Computed values

Task: estimate the r2SCAN+rVV10 result for PbSH2 (Cm) (remark: doubtful: it relaxed to a cell whose proportions differ from the given one's by over 8%).
Answer: V/N 21.8 Å^3/atom

Task: estimate the r²SCAN result for CuFeI4 (I-4) (remark: not the ground state).
Answer: largest on-site spin moment 3.731 μB

Q: What does HSE give for K2CN2 (C2/m)?
A: The mean distance between the potassium site and the 6 closest atoms is 2.900 Å.

Task: estimate the LDA result for ordered Ga0.5Al0.5P (R-3m) ((0001) plane strained biaxially by +3%, remaining dimensions unchanged).
Answer: strain energy 21.06 meV atom⁻¹ and average in-plane stress (tensile positive) 5.248 GPa

Task: estimate the vdW-DF3-opt2 result for ordered HfS0.5SeTe0.5 (P3m1).
Answer: DOS within ~0.2 eV of E_F 0.219 states/eV per atom

Task: estimate the GGA-PBEsol result for AgCuIn2S4 (I-42m).
Answer: V/N 22.2 Å^3/atom

Task: estimate the GGA-PBEsol result for Cu2AuIn (P4/mmm).
Answer: lowest zone-center optical phonon frequency (negative if imaginary) 60.02 1/cm

Task: estimate the LDA result for ordered Ti2CGe0.5Sn0.5 (P-6m2) (remark: doubtful: it includes the strain energy of another functional's geometry).
Answer: formation energy per atom -0.85 eV atom⁻¹

Q: What does r²SCAN give for LaPdSi (I4_1md)?
A: The cell parameter a is 4.282 Å, the lattice parameter c is 14.67 Å, the D_calc is 6.750 g/cm^3 and the nearest-neighbor distance averaged over all atoms is 2.708 Å.

Task: estimate the r²SCAN result for SnO2 (Pnma) (remark: without LO-TO splitting).
Answer: ω_max(Γ) 652 1/cm
Measurements on SnO2 (rutile, P42/mnm) find a highest zone-centre phonon of 777 cm⁻¹ (single crystal, B2g mode).

Task: estimate the GW (G0W0@HSE06) result for ordered PbHg2Se1.5S1.5 (P1) (under biaxial strain of +3% in the (001) plane).
Answer: calculated min. direct gap 2.365 eV

Task: estimate the PET-OMAD-S (machine-learned potential) result for zinc-blende MgSe (under biaxial strain of +1% in the (110) plane).
Answer: V/N 26.4 Å^3/atom

Q: What does r²SCAN give for ordered Cs1.5Na1.5As (R-3m)?
A: The calculated VBM–CBM gap is 0.61 eV.

Q: What does PET-MAD-S 1.6 (machine-learned potential) give for Sn3Ge (C2/m)?
A: The V/N is 32.3 Å^3/atom.

Task: estimate the HISS result for ordered Si0.2Ge0.8 (R3m).
Answer: calculated min. direct gap 1.391 eV
Experiment gives Si0.2Ge0.8 (hexagonal (lonsdaleite, 2H) random alloy, P63/mmc) a band gap of 0.57 eV (nanostructure, 4 K, photoluminescence).

Task: estimate the HISS result for AgZn2GaO4 (I-42m).
Answer: V/N 12.5 Å^3/atom

Q: What does LDA give for RbTaF3 (Pm-3m) (under biaxial strain of -2.25% in the (001) plane)?
A: The DOS within ~0.2 eV of E_F is 1.016 states/eV per atom and the average in-plane stress (tensile positive) is -4.400 GPa.

Q: What does LDA give for AgNi7 (P4/mmm) (at the lattice parameters of AgCu7)?
A: The net spin moment is 0.50 μB per atom.

Q: What does PBEsol+SOC give for Sr2MnO2Cl2 (I4/mmm)?
A: The DOS within ~0.2 eV of E_F is 0.304 states/eV per atom, the largest on-site spin moment is 4.067 μB and the largest orbital moment magnitude on any atom is 0.008 μB.

Q: What does PET-OMat-S (machine-learned potential) give for Fe2CuAl3 (P4/mmm) (+1.5% strain applied along the [110] axis)?
A: The strain energy is 1.959 meV atom⁻¹ and the uniaxial stress (tension positive) is 3.455 GPa.

Q: What does HSE give for 27R-SiC (R3m)?
A: The calculated VBM–CBM gap is 2.92 eV.
Experimentally, SiC (2H, P63mc) has a band gap of 3.3 eV (indirect).

Task: estimate the GGA-PBEsol result for SrCuSn2Si (I4mm).
Answer: DOS within ~0.2 eV of E_F 0.227 states/eV per atom, Hill shear modulus 29.91 GPa, Hill Young's modulus E_H 77.90 GPa, stiffness matrix element C11 90.29 GPa, stiffness matrix element C12 58.87 GPa and stiffness matrix element C13 46.16 GPa

Q: What does r²SCAN give for CuAl2-type Ta2Ni (under biaxial strain of -1% in the (100) plane)?
A: The V/N is 15.3 Å^3/atom.
When unstrained Ta2Ni (I4/mcm) is measured, the volume is 15.55 Å³/atom (diffraction).

Q: What does HSEsol+SOC give for Ba3Sc2ZrO9 (P-3m1) (under biaxial strain of +3% in the (11-20) plane)?
A: The DOS within ~0.4 eV of E_F is 0.565 states/eV per atom, the strain energy is 19.15 meV atom⁻¹ and the average in-plane stress (tensile positive) is 6.707 GPa.